Calculated properties

crystal & symmetry & case & method & remark & result & measured \\
\hline
ZnGa6SiN8 & P-42m, no. 111 & +1.2% shear strain between [110] and [001] & AM05 & - & electron effective mass m* 0.19 m₀ & - \\
In5P3As2 & R3m, no. 160 & +2.4% biaxial strain in the (0001) plane & PBEsol & - & E(ε) − E(0) 11.53 meV atom⁻¹; half-trace of the in-plane stress tensor (compression negative) 2.823 GPa & - \\
willemite-II silicon nitride & - & at 15 GPa & PBE & - & calculated direct gap E_g,dir 4.388 eV & Si3N4 (cubic spinel, Fd-3m) at ambient pressure: band gap = 4.8 eV (powder, soft X-ray absorption and emission spectroscopy) \\
Sc2InN3 & P4/mmm, no. 123 & - & PBEsol & - & minimum optical phonon frequency ω_min at the Γ point (imaginary modes negative) 90.95 1/cm & - \\
monoclinic sodium carbonate & - & +1% biaxial strain in the (010) plane & GLLB-SC & - & electron effective mass m* 0.67 m₀ & - \\
SiGe & P21/m & -1.2% biaxial strain in the (001) plane & CHGNet 0.3.0 (machine-learned potential) & - & E(ε) − E(0) 1.378 meV atom⁻¹; half-trace of the in-plane stress tensor (compression negative) -0.880 GPa & - \\
vacancy-ordered double perovskite rubidium hexachlorostannate & Fm-3m, no. 225 & +1.5% uniaxial strain along [110] & PBEsol & without LO-TO splitting & maximum zone-center phonon frequency (no LO-TO splitting) 302 1/cm & unstrained Rb2SnCl6 (Fm-3m): highest zone-centre phonon = 318.2 cm⁻¹ (single crystal, 295 K, Raman) \\
Mn2PI & R-3m, no. 166 & - & PBEsol & not the ground state & unit-cell parameter a 3.691 Å; cell length c 17.60 Å; theoretical density 6.424 g cm⁻³; mean distance to the closest neighbouring atom 2.463 Å & - \\
Cd5STe4 & R3m, no. 160 & - & LDA & - & unit-cell parameter a 4.451 Å; cell length c 54.55 Å; theoretical density 5.880 g cm⁻³; mean distance to the closest neighbouring atom 2.694 Å & - \\
WMnO4 & Cmmm, no. 65 & - & r2SCAN & doubtful: it includes the strain energy of another functional's geometry & formation enthalpy -2.17 eV per atom & WMnO4 (P2/c): formation enthalpy = -312.5 kcal/mol (298 K, combustion calorimetry) \\
Mg3Zn2S5 & Immm, no. 71 & -2% uniaxial strain along [010] & PBEsol & - & electron effective mass m* 0.30 m₀ & - \\
Cd5Se3Te2 & Imm2, no. 44 & +2.25% shear strain between [100] and [001] & PBE & - & mean distance to the closest neighbouring atom 2.718 Å; shortest bond length from Se to its first coordination sphere 2.682 Å; distance from selenium to the furthest atom in its first coordination sphere 2.721 Å & - \\
Zr3VCN3 & Amm2, no. 38 & - & PBE & - & theoretical density 6.787 g cm⁻³; mean distance to the closest neighbouring atom 2.221 Å; unit-cell parameter a 3.201 Å; lattice constant b 9.068 Å; cell length c 6.383 Å; ⟨d_NN⟩ (Zr site, 6-fold coordination) 2.277 Å & - \\
HfZr2Nb2N5 & R3m & at 8 GPa & PBE & - & density of states N(E) averaged over approximately E_F ± 0.2 eV 0.350 states/eV per atom & - \\
CaPbHf2O6 & Pmm2, no. 25 & - & PBE & - & calculated direct gap E_g,dir 3.304 eV & - \\
Ti4VC5 & R-3m, no. 166 & - & PET-OMAD-S (machine-learned potential) & - & cell volume per atom 9.6 Å³/atom & - \\
PtPd3SiGe3 & Pm, no. 6 & - & MACE-MPA-0 (machine-learned potential) & - & bulk modulus B 124 GPa & - \\
24R-zinc sulfide & R3m, no. 160 & +2% uniaxial strain along [0001] & CHGNet 0.3.0+D3(BJ) (machine-learned potential) & - & E(ε) − E(0) 2.179 meV atom⁻¹; uniaxial normal stress (compression negative) 1.636 GPa & - \\
La2PdCoSi4 & Amm2, no. 38 & at 8 GPa & PBE & - & density of states N(E) averaged over approximately E_F ± 0.2 eV 0.351 states/eV per atom & - \\
TiN (titanium nitride) & - & on the lattice of ZrN & MACE-MPA-0 (machine-learned potential) & without LO-TO splitting & maximum zone-center phonon frequency (no LO-TO splitting) 178 1/cm & - \\
ScBN2 & P4/mmm, no. 123 & - & MS2 & doubtful & density of states N(E) averaged over approximately E_F ± 0.2 eV 0.180 states/eV per atom & - \\
VW2 & Fmmm, no. 69 & +1.6% biaxial strain in the (001) plane, other dimensions held & LDA+SOC & - & density of states N(E) averaged over approximately E_F ± 0.2 eV 0.547 states/eV per atom; ⟨v_F⟩ 6.081 10⁵ m/s & - \\
K3Sb & P63/mmc & at 1.5 GPa & PBEsol+SOC & - & calculated energy gap 0.44 eV & K3Sb (α, P63/mmc) at ambient pressure: band gap = 1.1 eV \\
MgZn7O8 & Pm, no. 6 & -0.8% uniaxial strain along [010] & rigid-ion Morse (force field) & - & cell volume per atom 11.7 Å³/atom & - \\